Computed values

When brownmillerite Sr2In2O5 (Ima2) is calculated with DFT (r2SCAN), the volume is 16 Å³ per atom. As measured, it has a volume of 15.46 Å³/atom (diffraction).
We ran r²SCAN+U on a randomly substituted solid solution of Y2Mo0.25Ti1.75O7 (Fd-3m) and found that its volume is 12 Å³ per atom.
When a random alloy of CdSe0.75Te0.25 (P63mc) is calculated with r²SCAN+rVV10, the volume is 30 Å³ per atom.
When CaAl12O19 (P63/mmc) is calculated with DFT (r2SCAN), the volume is 9 Å³ per atom.